Computed values

Formula	Symmetry	System	measured	Theory	Remark	Result
Al	Fm-3m	-	bulk modulus 75.2 GPa (isothermal)	TPSS	-	bulk modulus 87 GPa
Ti3Hf3Al2C4	P-3m1	keeping the Ti3Nb3Al2C4 lattice	-	rev-vdW-DF2	-	density of states within about 0.4 eV of the Fermi level 0.280 states/eV per atom
indium(II) sulfide (InS)	I4/mcm	ε_[001] = -0.75%, uniaxial	-	SevenNet-0 (machine-learned potential)	-	energy relative to the unstrained cell 0.272 meV/atom; uniaxial stress, positive in tension -0.440 GPa
Ga4Al4P3As5	Pm	ε_[010] = +0.8%, uniaxial	-	r2SCAN	-	mean electron mass 0.20 electron masses
TaMnRuAl	F-43m	-	-	SevenNet-0 (machine-learned potential)	-	bulk modulus 197 GPa
Bi2S3	-	sheet	-	LDA	-	electron affinity 5.53 eV
Al2AsP	P-4m2	-	-	PBE	-	volume 22.4 Å³ per atom
wurtzite aluminium antimonide	-	(0001) biaxial strain, ε = -1.2%	unstrained AlSb (F-43m): electronic permittivity 10.24; unstrained AlSb (cubic, F-43m): refractive index 3.2 (at 5000 nm)	PBE	doubtful	mean electronic relative permittivity 11.65; long-wavelength refractive index (mean over directions) 3.413
WZ aluminium arsenide	-	(0001) biaxial strain, ε = -3%	unstrained AlAs (zincblende, F-43m): static permittivity 10.06	LDA	-	static permittivity 11.2
Ge5Sn	P3m1	-	-	r2SCAN	-	density of states within about 0.2 eV of the Fermi level 0.033 states/eV per atom
Sn2BiNbO6	P4/mmm	-	-	PBE	-	energy of formation -1.42 eV per atom
PbZn4S5	I-4m2	keeping the CdZn4S5 lattice	-	PBE	doubtful	mean electron mass 0.90 electron masses